At the PBEsol level, the (11-20) face of InAlCO in P3m1, no. 156 (8.5 Å thin film) shows an E_surf of 1.17 J/m^2. According to SevenNet-0 (machine-learned potential), NbSbO5 in Cmc21 has an E_f of -1.86 eV/atom. According to r²SCAN, the (11-20) surface of α-LiAlO2 in R-3m (8.4 Å film) has a CBM depth below vacuum of 1.85 eV. According to HSE06@PBE, a freestanding sheet of orthorhombic thallium monoiodide (2 layers thick) has a CBM depth below vacuum of 2.64 eV. When TlI (Cmcm) is measured, the electron affinity is 3 eV. According to PW91, Sb substituting for Te in PtTe in R-3m (under +1% of biaxial strain in the (0001) plane, 1 in 14) (remark: doubtful: it includes the strain energy of another functional's geometry) has an energy of substitution of 0.12 eV. At the PBEsol level, Ni_Cd (site 2 of 3) in magnesium zinc cadmium oxide Mg2ZnCd3O6 in Cm, no. 8 (1 in every 6 substituted) shows a theoretical highest occupied to lowest unoccupied eigenvalue gap of 0.000 eV. According to PBEsol, Ga_Ge in rutile germanium(IV) oxide (1 in every 8 substituted) has an energy of substitution of 1.30 eV. According to LDA, Mg_Zn^{0} in magnesium mercury zinc telluride MgHgZnTe3 in P3m1, no. 156 (relative to the pure elements, supercell of 24 atoms) (remark: doubtful: it includes the strain energy of another functional's geometry) has a formation enthalpy of -1.08 eV. At the PBE level, TiGeSi in Fdd2, no. 43 shows a density of states N(E) averaged over approximately EF ± 0.2 eV of 0.345 states/eV per atom. At the PBE level, CuAu-ordered In0.5Ga0.5P shows a volume per atom of 23.7 Å³/atom. At the PBE level, ordered Ga0.4Al0.6P0.6As0.4 in Imm2, no. 44 (remark: without LO-TO splitting) shows an ω_max(Γ) of 416 cm^-1. According to LDA, O_i^{0} in ordered Sn0.75Si0.25O2 in Cmmm, no. 65 (relative to the pure elements, supercell of 24 atoms) (remark: doubtful: it includes the strain energy of another functional's geometry) has a formation enthalpy of 1.50 eV. According to PBE, Pb_Ag in Ag-Al compound AgAl4 in P-6m2, no. 187 (16.7% Pb substitution) has a density of states N(E) averaged over approximately EF ± 0.4 eV of 0.369 states/eV per atom. According to PBE, the (11-20) face of SnZnSeTe in R3m, no. 160 (4.1 Å thin film) has a CBM depth below vacuum of 3.61 eV. At the PBE level, the (010) face of lithium aluminum gallium oxide Li3Al2GaO6 in C2/m, no. 12 (12.8 Å thin film) shows a CBM depth below vacuum of 2.44 eV. According to PBE, Hf2NbWO8 in P1 has a D_calc of 9.377 g/cc, a ⟨dNN⟩ of 2.069 Å, an a of 5.096 Å, a b-axis lattice constant of 5.113 Å, a lattice parameter c of 5.293 Å and an average distance from W to its 7 nearest neighbors of 2.099 Å. According to LDA, ordered In0.75Ga0.25Sb in P-43m, no. 215 (remark: doubtful) has a polycrystalline shear wave velocity of 1.654 km/s and a Debye temperature from elastic constants of 174.1 K. At the PBEsol level, In4GaAlAs2P4 in Cm, no. 8 (remark: doubtful: it includes the strain energy of another functional's geometry) shows an E_f of -0.26 eV/atom. According to PBEsol+U, Zn_Cu in cesium copper oxide CsCuO2 in Cmcm, no. 63 (12.5% Zn substitution) has a total magnetic moment per cell of 1 μ_B and a largest on-site spin moment of 0.224 μ_B. At the WC level, the (10-10) face of L1₁-ordered PtCu (6.3 Å thin film) (remark: doubtful: it includes the strain energy of another functional's geometry) shows an E_surf of 2.14 J/m^2. At the RPBE level, the (11-20) surface of PbSiGe2 in R3m (6.3 Å film) shows a work function of 4.08 eV. At the LDA level, a freestanding sheet of tungsten(IV) sulfide in P63/mmc, no. 194 (1L nanosheet) shows a CBM depth below vacuum of 3.95 eV. Experimentally, WS2 (R3m) has an electron affinity of 3.62 eV (film, 1 layer, inverse photoemission with UPS). At the PBEsol level, the (11-20) surface of InGaO3 in R3c (10.5 Å film) shows a ⟨dNN⟩ of 1.940 Å, a slab thickness between the outermost nuclei of 9.715 Å and a minimum interatomic distance of 1.832 Å. At the HSE06 level, the (010) face of yttrium gallium aluminum nitride YGaAl2N4 in C2/m, no. 12 (4.6 Å thin film) shows a theoretical band-gap energy of 0.00 eV. At the PBE level, t-zirconium(IV) oxide shows a volume per atom of 11.5 Å³/atom. When ZrO2 (P42/nmc) is measured, the volume is 11.16 Å³/atom (diffraction). At the LDA level, In2Si2O7 in C2/m shows a minimum interatomic distance of 1.608 Å. At the PET-OMAD-S (machine-learned potential) level, Br_Te in PbSnSeTe in R3m, no. 160 (1 in every 7 substituted) shows an energy of substitution of -0.60 eV. At the revPBE level, the (001) face of TiGe2O6 in C2, no. 5 (17.3 Å thin film) (remark: doubtful: it includes the strain energy of another functional's geometry) shows an E_surf of 0.76 J/m^2. According to HSE06@PBE, β-Si3N4 in P63/m has a theoretical largest eigenvalue gap in the neighborhood of the Fermi level of 5.729 eV and a theoretical highest occupied to lowest unoccupied eigenvalue gap of 5.729 eV. In experiments on Si3N4 (amorphous), the band gap is 5.0 eV (approximate value). According to r²SCAN, Bi_Sn in SnGe2O6 in C2, no. 5 (1 in every 4 substituted) has an energy of substitution of 2.57 eV. According to PET-MAD-S 1.6 (machine-learned potential), the (010) face of Ti3CN2 in Cmmm, no. 65 (12.7 Å thin film) has an E_surf of 1.64 J/m^2. According to PBE+D3(BJ), a sheet of InGaSSe in P63mc (1 layer) has a theoretical direct band gap of 1.365 eV.